First-principles data

wurtzite GaN [P6$_3$mc] (-2% isotropic strain within the (10$\bar{1}$0) plane) was studied in PBEsol, where its V/N equals 11.1 A^3/atom. Experiment gives unstrained GaN (P63mc) a volume of 11.52 Å³/atom (diffraction).
Within GFN1-xTB (tight binding), Ge$_2$Si [Imm2] is found to have a theoretical direct gap E$_g$,dir of 0.695 eV.
YNi$_3$Zn$_2$ [P6/mmm] was studied in r2SCAN+rVV10, where its ΔH$_f$ equals -0.37 eV per atom.
MgIn [P4/mmm] was studied in MACE-MPA-0 (machine-learned potential), where its V/N equals 23.5 A^3/atom. Experiment gives it a volume of 23.03 Å³/atom (diffraction).
AuPdIn [C2/m] was studied in MACE-MPA-0 (machine-learned potential), where its G$_H$ equals 23.73 GPa, its E$_{Hill}$ equals 66.28 GPa, its isotropic Poisson ratio (VRH) equals 0.397, its polycrystalline P-wave velocity equals 3.291 km/s, its transverse wave speed c$_T$ in a polycrystalline solid equals 1.362 km/s and its Debye characteristic temperature from elastic data equals 174.8 K.
Si$_2$Al [P4/mmm] was studied in AM05, where its D(E) averaged from about 0.2 eV below to about 0.2 eV above E$_F$ equals 0.387 states/eV per atom and its average electron speed at the Fermi level equals 10.21 10⁵ m/s.
TaRuAgCu [Pmmm] was studied in r2SCAN+rVV10, where its ΔH$_f$ equals 0.13 eV per atom.
Ca$_3$SnF$_2$ [Cmcm] was studied in r2SCAN, where its largest F–ligand distance in the first coordination shell equals 2.300 Å.